DFT results

DFT-PBE gives Sr2ZrPbO6 (space group Amm2) (remark: doubtful: it includes the strain energy of another functional's geometry) a formation energy from the elements of -2.43 eV per atom.
PET-OMat-S (machine-learned potential) predicts that PbSi5N8 (space group I-4) has a formation energy from the elements of -0.61 eV per atom.
PBE+U predicts that ZnCrAlO4 (space group #74) has a formation energy from the elements of -2.64 eV per atom.
DFT-PBE gives RuPtNi4Si6 (space group #121) (remark: doubtful: it includes the strain energy of another functional's geometry) a formation energy from the elements of -0.24 eV per atom.
DFT-PBE predicts that PbCd2Se3 (space group Imm2) has a formation energy from the elements of -0.53 eV per atom.
DFT (LDA) predicts that Cd3SSeTe (space group #8) (remark: doubtful: it includes the strain energy of another functional's geometry) has a formation energy from the elements of -0.46 eV per atom.
PET-MAD-S 1.6 (machine-learned potential) predicts that TiNb (space group #166) has a formation energy from the elements of 0.07 eV per atom.
DFT-r2SCAN gives ZrTi3Si4 (space group #26) (Pmc21 order with 40% unlike pairs) a formation energy from the elements of -0.82 eV per atom.
DFT-PBEsol gives AuAl (space group #65) a formation energy from the elements of -0.32 eV per atom. As measured, AuAl (phase not stated) has a formation enthalpy of -18.5 kcal/mol (298 K).
MACE-MPA-0 (machine-learned potential) predicts that Ta6Cr7 (space group R-3m) has a formation energy from the elements of -0.07 eV per atom.
DFT (LDA) gives an ultrathin sheet of ReSSe (remark: doubtful: it includes the strain energy of another functional's geometry) a formation energy from the elements of -0.33 eV per atom.
DFT-PBE gives InGaAl2Sb4 (space group #115) a formation energy from the elements of -0.14 eV per atom.
WC gives TiCu (space group P-6m2) (remark: doubtful: it includes the strain energy of another functional's geometry) a formation energy from the elements of 0.10 eV per atom. In the lab, TiCu (P4/nmm) shows a formation enthalpy of -22.25 kJ/mol (calorimetry).
revPBE gives LiCaIn2 (space group #216) a formation energy from the elements of -0.29 eV per atom.
DFT-PBEsol gives TiTaVSi6 (space group P2) a formation energy from the elements of -0.61 eV per atom.
PET-MAD-S 1.6 (machine-learned potential) gives Si5GeP8 (space group #9) a formation energy from the elements of 0.00 eV per atom.
DFT-PBE predicts that Ag2CoAl (space group Fm-3m) has a formation energy from the elements of 0.17 eV per atom.
PBE+D3(BJ) gives cobalt monosulfide (space group #129) a formation energy from the elements of -0.50 eV per atom. As measured, CoS (α) has a formation enthalpy of -19.3 kcal/mol (298 K).
DFT (LDA) gives PdNi3 (space group #65) (remark: doubtful: it includes the strain energy of another functional's geometry) a formation energy from the elements of 0.10 eV per atom.
DFT (LDA) gives IrAl6 (space group I4/mmm) (remark: doubtful: it includes the strain energy of another functional's geometry) a formation energy from the elements of -0.26 eV per atom.
SevenNet-l3i5 (machine-learned potential) gives Pb2NbTiO6 (space group #123) a formation energy from the elements of -2.12 eV per atom.
DFT (LDA) predicts that AgBiF4 (space group #166) has a formation energy from the elements of -2.05 eV per atom.
SevenNet-0 (machine-learned potential) gives Zn2HfGeO6 (space group R3) a formation energy from the elements of -2.10 eV per atom.
DFT-PBE gives CoNiAl2 (space group #123) a formation energy from the elements of -0.62 eV per atom.
DFT (LDA) gives infinite-layer CaCuO2 a formation energy from the elements of -2.08 eV per atom.
MACE-MPA-0 (machine-learned potential) predicts that Cd3Mg (space group #166) has a formation energy from the elements of -0.03 eV per atom. Experiment gives Cd3Mg (P63/mmc) a formation enthalpy of -20.8 kJ/mol, or -0.0538 eV/atom (298 K).
DFT-PBEsol gives cubic HfO2 (space group Fm-3m) a formation energy from the elements of -3.56 eV per atom. Experiment gives HfO2 (monoclinic, P21/c) a formation enthalpy of -1144.7 kJ/mol, or -3.9547 eV/atom (298 K).
DFT (LDA) predicts that Sb4S3Te3 (space group R3m) (remark: doubtful: it includes the strain energy of another functional's geometry) has a formation energy from the elements of -0.26 eV per atom.
DFT-PBEsol predicts that CoPdGe (space group #129) has a formation energy from the elements of -0.36 eV per atom.
DFT-PBEsol predicts that Zn6SSe3Te2 (space group #156) has a formation energy from the elements of -0.56 eV per atom.
WC gives tetragonal perovskite strontium hafnate a formation energy from the elements of -3.58 eV per atom. Measurements on SrHfO3 (Pnma) find a formation enthalpy of -426.26 kcal/mol (298 K).
PET-OMat-S (machine-learned potential) gives Ga6N5P (space group #8) a formation energy from the elements of -0.37 eV per atom.